Simulation summary

Stillinger-Weber (force field) gives HgZn2S2Se (space group Imm2) a lowest zone-center optical phonon frequency (negative if imaginary) of 64.40 1/cm.
PBE gives BCr10Si6 (space group #162) a volume of 12 Å³ per atom.
PBE+D3(BJ) gives Mo2Se8TaW (space group #8) (remark: doubtful) a density of states within about 0.4 eV of the Fermi energy of 0.273 states/eV per atom.
r2SCAN gives AsCoNiP (space group #25) a unit-cell parameter a of 3.475 Å, a b of 4.953 Å, a unit cell dimension c of 5.988 Å, a mass density of 7.203 g/cc and an average distance from each atom to its closest neighbor of 2.323 Å.
PET-MAD-S 1.6 (machine-learned potential) gives SeTe5Zn6 (space group #8) a formation energy from the elements of -0.6 eV/atom.
PET-OMat-S (machine-learned potential) predicts that AgAu4NiSn6 (space group #156) has a G_VRH of 20.06 GPa, an E_VRH of 54.94 GPa, an elastic modulus C11 of 87.63 GPa, an elastic modulus C12 of 62.35 GPa, an elastic modulus C13 of 52.55 GPa and an elastic modulus C33 of 124.1 GPa.
PBEsol predicts that potassium triselenide (K2Se3) (space group #36) has a volume of 29 Å³ per atom. Measurements on K2Se3 (Cmc21) find a volume of 30.89 Å³/atom (diffraction).
PET-MAD-S 1.6 (machine-learned potential) gives CdO2Zn (space group #8) a volume of 14 Å³ per atom.
PBE gives Cd2SeTe (space group #156) (under biaxial strain of +0.75% in the (0001) plane) an ε_zz (z normal to the (0001) plane) of -0.575 %.
LDA gives GeSe2Sn (space group #31) (under biaxial strain of +3.6% in the (010) plane, other dimensions fixed) an E_strain of 18.19 meV per atom and an avg. in-plane stress (+ = tension) of 3.073 GPa.
PBE+D3(BJ) gives Hf4S5Te3 (space group #6) (uniaxially strained by +3% along [010], zero transverse strain) an average distance from each atom to its closest neighbor of 2.615 Å, a shortest Hf nearest-neighbour distance of 2.516 Å and a distance from hafnium to the furthest atom in its first coordination sphere of 2.880 Å.
r2SCAN predicts that In2NP (space group #115) has a G_VRH of 39.26 GPa, an E_VRH of 103.4 GPa, an elastic modulus C11 of 162.9 GPa, an elastic modulus C12 of 46.11 GPa, an elastic modulus C13 of 76.61 GPa and an elastic modulus C33 of 121.1 GPa.